{"compound": "MnPd₁₁ intermetallic", "space_group": "Immm", "system": "under biaxial strain of -0.8% in the (001) plane", "method": "DFT (PBEsol)", "remark": "not the ground state", "calculated E_g [eV]": 0.00}
{"compound": "manganese gallium selenide MnGa₂Se₄", "space_group": "I-4", "system": "+1% strain along the [001] axis, no transverse cell relaxation", "method": "DFT (r2SCAN)", "E_onset (α = 10 μm⁻¹) [eV]": 2.860, "reflectivity R(λ = 589 nm) [%]": 24.21, "n(589 nm)": 2.935, "imaginary part of the refractive index at 589 nm": 0.081, "n(193 nm)": 2.134, "imaginary part of the refractive index at 193 nm": 1.820}
{"compound": "Ti2Co2Cu2PbAl", "space_group": "P-4m2", "method": "DFT (PBEsol)", "formation energy [eV atom⁻¹]": -0.22}
{"compound": "SC16 GaAs", "space_group": "Pa-3", "system": "-1.5% uniaxial strain along [111]", "method": "GFN1-xTB (tight binding)", "atomic volume [A^3/atom]": 21.9, "measured": "unstrained GaAs (F-43m): volume = 22.59 Å³/atom (diffraction)"}
{"compound": "Ti4AgAl5", "space_group": "P4/mmm", "system": "+1.6% uniaxial strain along [001]", "method": "DFT (PBEsol)", "calculated E_g [eV]": 0.00}
{"compound": "niobium tungsten selenide Nb₂WSe₆", "space_group": "C2/m", "method": "OFR2", "remark": "doubtful", "average DOS within approximately ±0.2 eV of the Fermi level [states/eV per atom]": 0.309}
{"compound": "NiAs-type BaO", "space_group": "P63/mmc", "system": "-2% biaxial strain in the (10-10) plane", "method": "PET-MAD-S 1.6 (machine-learned potential)", "atomic volume [A^3/atom]": 20.2}
{"compound": "Fe3Cu", "space_group": "P63/mmc", "method": "DFT (PBEsol)", "atomic volume [A^3/atom]": 10.7}
{"compound": "Li2BeSnSe4", "space_group": "I-4", "method": "rev-vdW-DF2", "calculated E_g [eV]": 1.73}
{"compound": "BaTiO3", "space_group": "Amm2", "system": "+5.4% shear strain between [001] and [010]", "method": "WC", "m_e* [m₀]": 0.66, "measured": "BaTiO3 (P4mm): electron mass = 6.5 m_e (n-type)"}
{"compound": "bismuth nickel gallium oxide BiNi₂GaO₆", "space_group": "R3", "system": "(11-20) biaxial strain, ε_∥ = -3.6%, ε_⊥ = 0", "method": "PBEsol+DMFT", "largest local d moment surviving at long times in the paramagnet [Bohr magnetons]": 1.736, "largest instantaneous d-electron local moment [Bohr magnetons]": 1.827}
{"compound": "Ti₈Si₂C₃N", "space_group": "Cm", "system": "under +1.5% shear between [001] and [010]", "method": "DFT (r2SCAN)", "average DOS within approximately ±0.4 eV of the Fermi level [states/eV per atom]": 0.441, "E(ε) − E(0) [meV/atom]": 1.344, "shear stress component [GPa]": 2.299}
{"compound": "nickel aluminum sulfide NiAl₂S₄", "space_group": "C2/m", "method": "HISS", "largest local spin magnetic moment μ_spin [Bohr magnetons]": 1.617}
{"compound": "Au₂MgSiS₃Se", "space_group": "Cm", "method": "DFT (r2SCAN)", "atomic volume [A^3/atom]": 22.4}
{"compound": "Y₄CuSeS₂", "space_group": "P2/m", "method": "MACE-MPA-0 (machine-learned potential)", "atomic volume [A^3/atom]": 22.6}
{"compound": "lead niobium tin oxide Pb₃Nb₂SnO₉", "space_group": "P-3m1", "method": "DFT (PBEsol)", "formation energy [eV atom⁻¹]": -1.82}
{"compound": "Ag₂CuSiSTe₃", "space_group": "Cm", "method": "hybrid DFT (HSE06)", "average DOS within approximately ±0.2 eV of the Fermi level [states/eV per atom]": 0.215}
{"compound": "Sc₃RuIr₂Al₃ intermetallic", "space_group": "P-62m", "method": "PBEsol+DMFT", "largest local d moment surviving at long times in the paramagnet [Bohr magnetons]": 0.064, "largest instantaneous d-electron local moment [Bohr magnetons]": 1.404, "mass enhancement m*/m": 1.017}
{"compound": "Ru₂Co₂Al₇ intermetallic", "space_group": "C2/m", "method": "PBEsol+DMFT", "largest local d moment surviving at long times in the paramagnet [Bohr magnetons]": 0.209, "largest instantaneous d-electron local moment [Bohr magnetons]": 1.382, "mass enhancement m*/m": 1.283}
{"compound": "lanthanum titanium nickel germanide LaTiNi₂Ge₂", "space_group": "P-3m1", "method": "BEEF-vdW", "formation energy [eV atom⁻¹]": -0.72}
{"compound": "HfPSe", "space_group": "Immm", "method": "vdW-DF2", "calculated E_g [eV]": 0.00}
{"compound": "Mg2PdGaO6", "space_group": "R3", "method": "SevenNet-l3i5 (machine-learned potential)", "atomic volume [A^3/atom]": 10.6}
{"compound": "Sr3Ge2O7", "space_group": "I4/mmm", "method": "TPSS", "calculated E_g [eV]": 1.83}
{"compound": "strontium calcium molybdenum nitride SrCa₂MoN₄", "space_group": "Pmn2₁", "method": "vdW-DF-cx", "atomic volume [A^3/atom]": 17.0}